r²SCAN, from the optical spectrum predicts that the barium iron molybdenum oxide Ba3FeMo2O9 (space group P4/mmm, tetragonal) (wavelength: 555, thickness: 200) has a plasma frequency of the conduction electrons of 2.37 eV.

DFT (r2SCAN) predicts that the (2-1-11) surface of Bi2Ti2O7 (space group P32) has a γ_surf of 0.84 J m-2.

r²SCAN+rVV10 predicts that intermetallic BaAg5 (space group P6/mmm, hexagonal) has a volume of 22.2 Å^3/atom. When it is measured, the volume is 21.94 Å³/atom (diffraction).

r²SCAN+rVV10 gives AlSiP (space group P3m1, trigonal) a shear modulus of 55 GPa and a Young's modulus of 139 GPa.

r²SCAN+rVV10 gives Ba3GeTe5 (space group Pnma, orthorhombic) (temperature: 300) a lattice contribution to the thermal conductivity at room temperature, maximized over direction (Boltzmann equation, r2SCAN functional) of 0.30 W/(m K), an isotope-pure κ_ph at room temperature, averaged over directions (BTE, r2SCAN) of 0.29 W/(m K), a four-phonon (4ph) share of scattering among the phonons responsible for heat transport at room temperature from the Peierls–Boltzmann equation in r2SCAN of 16.6 %, a κ-weighted median phonon MFP (r2SCAN, BTE, 300 K) of 3.7 nm, an a-axis lattice thermal conductivity at room temperature (r2SCAN, phonon BTE) of 0.28 W/(m K) and a κ_L along b at room temperature (r2SCAN, phonon BTE) of 0.29 W/(m K).

hybrid DFT (HSE06) predicts that BeBON (space group R3m) has a calculated smallest direct band-gap energy E_g,dir of 7.60 eV.

Boltzmann equation in r²SCAN, with Sr's mass set to 138.9 gives the strontium lanthanum aluminum oxide SrLa2Al2O7 (space group I4mm, tetragonal) (temperature: 300, mass of: Sr, mass: 138.9) a coherence fraction κ_C/(κ_P + κ_C) at room temperature from r2SCAN BTE calculations with one element's mass modified of 7.43 %, a four-phonon contribution to the total scattering rate of heat-carrying phonons at room temperature with one element's mass modified (BTE, r2SCAN) of 7.3 %, a mean free path Λ_50 at which the normalized cumulative κ_lat reaches 0.5 (r²SCAN BTE, one element's mass modified, T = 300 K) of 29.6 nm, a lattice thermal conductivity along the a axis at room temperature from the Boltzmann transport equation in r2SCAN with the atomic mass of one element changed of 9.47 W/(m K), a b-axis lattice thermal conductivity at room temperature (BTE, r2SCAN) with the atomic mass of one element changed of 9.47 W/(m K) and a c-axis lattice thermal conductivity at room temperature from the Boltzmann transport equation in r2SCAN with the atomic mass of one element altered of 5.46 W/(m K).

Boltzmann equation in PET-MAD, on a structure that the potential relaxed and DFT didn't predicts that CuPdO2 (space group Pmmm) (temperature: 300) has an orientationally averaged κ_ph at room temperature from the BTE with MLIP force constants of 42.01 W/(m K), a phonon thermal conductivity in the direction of highest conductivity at room temperature from Boltzmann transport calculations with an ML potential of 59.11 W/(m K), a lattice contribution to the thermal conductivity at room temperature, minimized over direction (Boltzmann equation, ML interatomic potential) of 32.07 W/(m K), a lattice thermal conductivity anisotropy ratio κ_max/κ_min at room temperature (BTE, machine-learned potential) of 1.84, a directionally averaged lattice thermal conductivity κ_L of the isotopically pure crystal at room temperature from the phonon BTE with an ML potential of 44.66 W/(m K) and a phonon ⟨Γ/ω⟩ at room temperature (MLIP, BTE) of 0.84 %.

DFT (r2SCAN) gives Fe3As (space group Cmcm) a maximum local magnetic moment of 2.88 μB, a magnetic polarization J of 1.79 T, a magnitude of the spin polarisation of the Fermi-level density of states of 16 % and a FM stabilisation energy against the most favourable competing order of 19 meV per magnetic atom.

DFT (r2SCAN) gives the potassium zinc nitride KZnN (space group P63/mmc, hexagonal) a bulk elastic modulus of 68 GPa.

Boltzmann equation in PET-OMat, on a structure that the potential relaxed and DFT didn't gives Lu3Ni2Sb3O14 (space group C2, monoclinic) (temperature: 300) a wave-like tunneling fraction of κ_L at room temperature from the Boltzmann transport equation with a machine learning potential of 46.96 %, a fraction of the scattering of heat-carrying phonons arising from four-phonon (4ph) processes at room temperature in a Boltzmann transport calculation with a machine learning interatomic potential (MLIP) of 11.8 %, a MLIP-BTE mean free path Λ_50 at 50% thermal conductivity accumulation at room temperature of 7.3 nm, an a-axis lattice thermal conductivity at room temperature (BTE, machine-learned potential) of 1.57 W/(m K), a b-axis lattice thermal conductivity at room temperature (machine-learned interatomic potential, phonon BTE) of 1.33 W/(m K) and a c-axis lattice thermal conductivity at room temperature from the Boltzmann transport equation with a machine-learned potential of 1.50 W/(m K).

r²SCAN+rVV10 gives PbBiS3Cl (space group C2/m) an E_f of -0.63 eV/atom.